Calculated properties

formula	space group	case	method	remark	result	observed
ω-tantalum	-	-	DFT-PBEsol	-	average volume per atom 18.0 Å³/atom	Ta (P-421m): volume 18.41 Å³/atom (diffraction)
Au₂CuMg₃Y₃(101̄0)	P6̄2m	6.5 Å thick layer	DFT-r2SCAN	-	work function φ 3.09 eV	-
Al₂RhZr₆	P6̄2m	Hg_Al defect, substituted fraction x = 1/6	vdW-DF-cx	-	D(E) averaged from about 0.4 eV below to about 0.4 eV above EF 1.083 states/eV per atom	-
Au₂BaLaZn₂	P3̄m1	-	AM05	-	D(E) averaged from about 0.4 eV below to about 0.4 eV above EF 0.707 states/eV per atom	-
Ga3B2NP4	R3m	(11-20) surface, 6.9 Å film	DFT-r2SCAN	-	average nearest-neighbor distance 1.968 Å; slab thickness d between the centres of the outermost atoms 6.239 Å; smallest interatomic separation 1.867 Å	-
Al₂AsGa₂P₃	C2	neutral Vac_Al defect, vs. pure elements, 32 atoms/cell	DFT (LDA)	doubtful: it includes the strain energy of another functional's geometry	defect formation energy 4.60 eV	-
FeRh2Co	I-4m2	-	MACE-MPA-0 (machine-learned potential)	-	elastic stiffness coefficient c44 129.4 GPa; Poisson's ratio from the Hill-averaged bulk and shear moduli 0.295; longitudinal wave speed cL in a polycrystal 5.805 km/s; polycrystalline shear wave velocity 3.132 km/s; θD from elastic constants 441.6 K	-
AgBaMg₂Si(100)	I4mm	6.8 Å thick layer	DFT-r2SCAN	-	D(E) averaged from about 0.2 eV below to about 0.2 eV above EF 0.601 states/eV per atom	-
InNb₁₂Sb₃	Pmmm	neutral Cᵢ defect, 32-atom supercell	DFT-r2SCAN	doubtful: the average over energy may be far from the value at the Fermi level itself, and can even change the other way	D(E) averaged from about 0.4 eV below to about 0.4 eV above EF 0.657 states/eV per atom	-
Ga₃Pt₄SiY₂	P4̄m2	Pb_Si defect, substituted fraction x = 1/4	optB88-vdW	-	D(E) averaged from about 0.4 eV below to about 0.4 eV above EF 0.472 states/eV per atom	-
B3N2P	I-4m2	(100) surface, 4.2 Å film	DFT-r2SCAN	-	surface energy σ 1.69 J/m²	-
Al₄Fe₃(100)	I4/mmm	7.4 Å thick layer	DFT-PBEsol	-	surface energy σ 2.46 J/m²	-
YScSb	P4/nmm	(100) surface, 8.6 Å film	DFT (LDA)	doubtful: it includes the strain energy of another functional's geometry	surface energy σ 1.40 J/m²	-
CoHf₅Ru₄(101)	P4/mmm	9.4 Å thick layer	HISS	doubtful: the k-mesh, or the interpolation on it, may be too coarse	work function φ 3.48 eV	-
CaGa₂LaPd₄(112̄0)	P6̄m2	10.9 Å thick layer	TM	doubtful: it includes the strain energy of another functional's geometry	surface energy σ 1.33 J/m²	-
AlGaSSe	P3̄m1	-	DFT (LDA)	doubtful: it includes the strain energy of another functional's geometry	heat of formation -0.70 eV per atom	-
Sc4Zr2Al2SiC	I4/mmm	-	DFT-PBEsol	-	bulk modulus K 93 GPa	-
eta-Cu₂OTi₄	-	Zn_Cu defect, substituted fraction x = 1/8	AM05	-	D(E) averaged from about 0.4 eV below to about 0.4 eV above EF 0.944 states/eV per atom; M_tot per cell 0.093 μ_B; max. atomic spin moment ms 0.007 μ_B	-
Ni₈Te(001)	I4/mmm	7.2 Å thick layer	DFT-r2SCAN	-	average nearest-neighbor distance 2.414 Å; slab thickness d between the centres of the outermost atoms 6.267 Å; smallest interatomic separation 2.378 Å	-
Mn2Co2SiGe	P-6m2	(11-20) surface, 7.9 Å film	DFT-PBEsol	-	work function φ 4.81 eV	-
CaVF4	I41md	Br substituting for F (next to 1 Ca and 2 V), 1 in 16	RS-DDH	-	theoretical largest eigenvalue gap in the neighborhood of the Fermi level 5.401 eV; theoretical energy separation between the highest filled and lowest empty states 5.401 eV; M_tot per cell 12 μ_B; max. atomic spin moment ms 2.488 μ_B	-
Rh₃ScSi₇	R3̄c	Ga_Si defect (9-fold site), substituted fraction x = 1/28	r²SCAN+SOC	-	D(E) averaged from about 0.4 eV below to about 0.4 eV above EF 0.096 states/eV per atom	-
Ge₂MgRu₂	P4/mbm	Fe_Ru defect, substituted fraction x = 1/12	DFT-PBEsol	-	D(E) averaged from about 0.4 eV below to about 0.4 eV above EF 0.401 states/eV per atom	-
W5Ta4	I4/mmm	-	MACE-MPA-0 (machine-learned potential)	-	elastic stiffness coefficient c44 92.80 GPa; highest Γ-point phonon frequency of the simulation cell 178.6 cm^-1; Poisson's ratio from the Hill-averaged bulk and shear moduli 0.345; longitudinal wave speed cL in a polycrystal 5.046 km/s; polycrystalline shear wave velocity 2.454 km/s; θD from elastic constants 319.7 K	-
Ta2VO6	P42/mnm	Li substituting for V, 1 in 4	WC	not the ground state	theoretical largest eigenvalue gap in the neighborhood of the Fermi level 1.764 eV; theoretical energy separation between the highest filled and lowest empty states 0.000 eV	-
MnFeCo2Ni6	P21/m	-	PET-OMat-S (machine-learned potential)	-	polycrystalline shear wave velocity 3.129 km/s; θD from elastic constants 465.9 K	-
AlNi₅(010)	Pmmn	11.1 Å thick layer	TM	-	work function φ 4.56 eV	-
PtRh₂(100)	I4/mmm	8.1 Å thick layer	DFT-PBEsol	-	work function φ 4.99 eV	-
Sn2GeS2Se4	C2/m	V substituting for Sn, 1 in 6	rVV10	-	energy of substitution -0.92 eV	-
SrPt2As2	P21/c	-	mBEEF	-	D(E) averaged from about 0.4 eV below to about 0.4 eV above EF 0.450 states/eV per atom	-
Al₂CaSe₄(100)	I422	11.2 Å thick layer	DFT-PBEsol	-	surface energy σ 0.20 J/m²	-
CuIn2	Fm-3m	-	DFT (LDA)	-	bulk modulus K 74 GPa	-